{"compound": "NiGa2Te4", "space_group": "P-3m1", "method": "r2SCAN+rVV10", "net magnetic moment [μB per atom]": 0.00}
{"compound": "(1 0 1)-oriented SmPdAl surface", "space_group": "Pnma", "method": "the study of a molecule's splitting in DFT (r2SCAN, on a path from the gas that only a learned potential relaxed)", "remark": "on (101)", "barrier to splitting gaseous H2S in r2SCAN [eV]": 0.00}
{"compound": "T′-La2CuO4", "space_group": "I4/mmm", "method": "r2SCAN+rVV10", "formation energy [eV per atom]": -2.93}
{"compound": "(0 0 1)-oriented Ba7Eu(O2)8 surface", "space_group": "Cm", "method": "r²SCAN", "surface energy [J/m²]": 0.31}
{"compound": "TiNb4In", "space_group": "Cm", "method": "r²SCAN", "density [g/cm³]": 8.03, "energy above competing phases [meV/atom]": 93, "cohesive energy [eV/atom]": 5.47, "states at Fermi level [per eV per atom]": 0.84}
{"compound": "Sc16MnAl47", "space_group": "I4/mmm", "method": "PBEsol", "volume [Å³ per atom]": 16.8}
{"compound": "NbPdGe", "space_group": "Pnma", "method": "r2SCAN+rVV10", "calculated band gap [eV]": 0.00}
{"compound": "ScNi5", "space_group": "P6/mmm", "method": "r²SCAN", "volume [Å³ per atom]": 12.5, "expt.": "volume = 12.34 Å³/atom (diffraction)"}
{"compound": "MgPuO4", "space_group": "Cmmm", "method": "r²SCAN", "density [g/cm³]": 7.50, "energy above competing phases [meV/atom]": 11, "cohesive energy [eV/atom]": 5.49}
{"compound": "TiO2", "space_group": "Fd-3m", "method": "r²SCAN", "volume [Å³ per atom]": 24.2, "expt.": "TiO2 (P42/mnm): volume = 10.40 Å³/atom (diffraction)"}
{"compound": "Ta3GeN", "space_group": "Cmcm", "method": "r²SCAN", "calculated band gap [eV]": 0.00}
{"compound": "(1 0 1)-oriented Ag2HgSe2 surface", "space_group": "P21/c", "method": "r2SCAN+rVV10", "surface energy [J/m²]": 0.47}
{"compound": "ZnAlAsS", "space_group": "R3m", "method": "the study of doping limits (r2SCAN, against HSE06's band edges)", "n-type doping limit below the conduction-band bottom [eV]": 0.57, "p-type doping limit above the valence-band top [eV]": 0.31, "higher doping limit [eV]": 0.57}
{"compound": "MnGe2I6", "space_group": "P-31m", "method": "r2SCAN+U+rVV10", "bulk modulus [GPa]": 18}
{"compound": "wurtzite BP", "space_group": "P63mc", "system": "(21-30) surface", "method": "r²SCAN", "surface energy [J/m²]": 1.73}
{"compound": "(0 0 1)-oriented Ag8Cd3ZrGe4Te12Se4 surface", "space_group": "Cm", "method": "r2SCAN+rVV10", "surface energy [J/m²]": 0.32}